Computed values

When GaAl2N3 [P3m1] (+3% uniaxial strain along [0001]) is calculated with r2SCAN+D3(BJ), the me* is 0.25 mₑ.
We ran MACE-MPA-0 (machine-learned potential) on Ba3ZrTi2O9 [P4/mmm] and found that its atomic volume is 13.9 Å³/atom.
When a sheet of ScSb3Se3Te3 is calculated with r²SCAN, the VBM depth below vacuum is 5.28 eV.
We ran GGA-PBE on Ta2O5 [Pmmn] (-0.75% uniaxial strain along [010]) and found that its me* is 0.47 mₑ.
When PbCdSe2 [R3m] is calculated with SevenNet-l3i5 (machine-learned potential) (remark: without LO-TO splitting), the top zone-centre optical mode is 160 cm⁻¹.
When SrSnHf2O6 [Pmm2] is calculated with WC (remark: doubtful: it includes the strain energy of another functional's geometry), the ΔEf is -3.07 eV atom⁻¹.
We ran MACE-MPA-0 (machine-learned potential) on SrPbZrTiO6 [P4mm] and found that its ΔEf is -2.93 eV atom⁻¹.
When CdI2-type SnSe2 (+1% biaxial strain in the (0001) plane) is calculated with LDA, the atomic volume is 24.8 Å³/atom. Experiment gives unstrained SnSe2 (P-3m1) a volume of 25.73 Å³/atom (diffraction).
We ran PET-MAD-S 1.6 (machine-learned potential) on ScTaP2 [P-3m1] and found that its lowest zone-center optical phonon frequency (negative if imaginary) is 104.7 cm⁻¹.
When PbSi2N4 [Pm] is calculated with GFN1-xTB (tight binding) (remark: doubtful), the orientationally averaged effective hole mass (harmonic average) is 2.912 mₑ.
When PtAu [R-3m] is calculated with SevenNet-l3i5 (machine-learned potential), the G_Hill is 39.77 GPa, the Young's modulus E in the Hill approximation is 111.6 GPa, the C11 is 268.9 GPa, the C12 is 162.0 GPa, the C13 is 151.0 GPa and the C33 is 253.6 GPa.
We ran GGA-PBE on ordered Sc0.25Al0.75N [Pm-3m] (+3% uniaxial strain along [110]) and found that its calculated band-gap energy is 1.89 eV.